According to r²SCAN+rVV10, In2TeS4 (I4/m) has a volume of 25.6 Å³ per atom. At the r²SCAN+rVV10 level, orthorhombic NH4InSeS (P2_12_12_1, orthorhombic) shows a shear modulus of 12 GPa and a Young's modulus of 29 GPa. According to r2SCAN meta-GGA, the orthorhombic WAlB(111) surface (Cmcm, orthorhombic) has a surface energy of 2.17 J/m². At the r2SCAN meta-GGA level, PdIn (P6/mmm) shows a shear modulus of 45 GPa and a Young's modulus of 120 GPa. At the r2SCAN meta-GGA level, cubic Sr7HgO8 (Fm-3m, cubic) shows an energy of formation of -2.64 eV per atom. According to RPBE, the NiAs-type TiSb(10-10) surface (P6_3/mmc, hexagonal) has an adsorption energy of N by RPBE of -1.31 eV. At the r2SCAN meta-GGA level, In3GaO6 (Pmmn) shows a shear modulus of 67 GPa and a Young's modulus of 179 GPa. At the r2SCAN meta-GGA level, cubic HfSn (P2_13, cubic) shows a volume of 22.5 Å³ per atom. Experimentally, HfSn (P213) has a volume of 21.88 Å³/atom (diffraction). According to DFT (PBEsol), the (110) surface of Nd2CuGa3 (Imm2) has a work function of 3.63 eV. According to revTPSS, hexagonal Pt4PbSb3 (P6_3/mmc, hexagonal) has a density of 13.26 g/cm³ and a states at Fermi level of 0.45 per eV per atom. At the r²SCAN+rVV10 level, trigonal Ca2(CN2)F2 (P-3m1, trigonal) shows a bulk modulus of 84 GPa. According to r2SCAN meta-GGA, the monoclinic CuAg3Au2(100) surface (C2/m, monoclinic) has a surface energy of 1.11 J/m².